Simulation summary

Within MS1, Si2BGe (space group C2/m) (on the lattice of Si2CGe) (remark: doubtful: a label or description may not fit the structure that was computed) is found to have a density of states within about 0.2 eV of the Fermi level of 0.407 states/eV per atom.
Within LDA, TiV3Te8 (space group R-3m) (ferromagnetic alignment) is found to have a magnetic moment of 0.09 μB per atom.
TiMnCo6 (space group P4/mmm) was studied in PBEsol, where its volume equals 10.5 Å³ per atom.
CN6O (space group Pnma) ((001) in-plane biaxial strain of +2.25%) was studied in r2SCAN0, where its computed smallest direct gap equals 5.864 eV.
fcc gold (+2.4% [110] uniaxial strain) was studied in r2SCAN+D3(BJ), where its volume equals 17.2 Å³ per atom. In the lab, unstrained Au (Fm-3m) shows a volume of 16.96 Å³/atom (diffraction).
Hf5In4Al (space group P4/mmm) was studied in r²SCAN, where its density equals 11.02 g/cm³, its mean distance to the nearest neighbour equals 3.032 Å, its lattice constant a equals 3.074 Å, its lattice constant c equals 22.00 Å and its mean distance from the In site to its first shell of neighbours equals 3.221 Å.
Within SevenNet-0 (machine-learned potential), Mn5Fe (space group Amm2) (remark: without LO-TO splitting) is found to have a highest zone-center phonon of 336 cm⁻¹.
HfZrGa2 (space group P21/c) was studied in HSE06, where its computed band gap equals 0.00 eV.
Within r²SCAN, SrAuIn (space group Pnma) (+2.25% biaxial strain in the (001) plane) is found to have a volume of 26.7 Å³ per atom.
Within PBEsol, wolframite indium tantalate is found to have a volume of 12.1 Å³ per atom. Experiment gives InTaO4 (P2/c) a volume of 11.98 Å³/atom (diffraction).
ZrHfCu (space group I4mm) was studied in optB86b-vdW (remark: doubtful: it includes the strain energy of another functional's geometry), where its formation energy equals -0.16 eV per atom.
Within B1WC, GaAlSb2 (space group Pmm2) is found to have a computed band gap of 1.26 eV.
AlMnPd6 (space group P4/mmm) was studied in MACE-MPA-0 (machine-learned potential), where its bulk modulus equals 144 GPa.
Within PBEsol, Cs2MnF4 (space group I4/mmm) (remark: not the ground state) is found to have a formation energy of -2.57 eV per atom.
Within LDA, CsScS2 (space group P63/mmc) (at p = 2 GPa) is found to have a volume of 23.2 Å³ per atom.
Ag2AlFeCl6I2 (space group P1) (ferromagnetic order) was studied in r²SCAN, where its largest spin moment on one atom equals 3.829 μB.
Within LDA, ε-titanium monoxide (+1.5% biaxial strain in (0001), no Poisson relaxation) (remark: doubtful: the average over energy may be far from the value at the Fermi level itself, and can even change the other way) is found to have a density of states within about 0.2 eV of the Fermi level of 0.175 states/eV per atom.
Na2AgF3 (space group P-3m1) was studied in HSE06, where its computed smallest direct gap equals 3.960 eV.
Sn3CdS4 (space group Pm-3m) was studied in r²SCAN, where its volume equals 23.3 Å³ per atom.
Within PBEsol, CoPt7 (space group Fm-3m) ((001) in-plane biaxial strain of +2%) is found to have a volume of 14.8 Å³ per atom.
Li2PbSnS2Se2 (space group C2) was studied in PBE0, where its computed band gap equals 3.35 eV.
Within PBEsol, a sheet of Sb2Se3 (remark: doubtful: it relaxed to a cell whose proportions differ from the given one's by over 8%) is found to have an ionization energy of 5.16 eV.
C6H12Cl2HgN4Se3 (space group P-1) was studied in HSE06+D3, where its computed smallest direct gap equals 3.325 eV.
Within HSE06, Mg4Zn4S7Se (space group P3m1) (+1.5% biaxial strain in the (10-10) plane) is found to have a computed smallest direct gap of 2.928 eV, an energy relative to the unstrained cell of 3.357 meV/atom and a mean in-plane stress, positive in tension of 1.619 GPa.